Computed values

In2GaAl3Sb6 (Cm) was studied in PET-MAD-S 1.6 (machine-learned potential), where its E_f equals -0.23 eV per atom.
face-centered cubic Ir was studied in DFT-PBEsol, where its average volume per atom equals 14.1 A^3/atom. Experimentally, it has a volume of 14.15 Å³/atom (diffraction).
GeSi2N4 (Pm) (+0.5% uniaxial strain along [100]) was studied in DFT-PBE, where its CBM effective mass equals 0.40 mₑ.
monoclinic PbGeSiN4 (#6) was studied in PBE+D3(BJ), where its CBM effective mass equals 0.25 mₑ.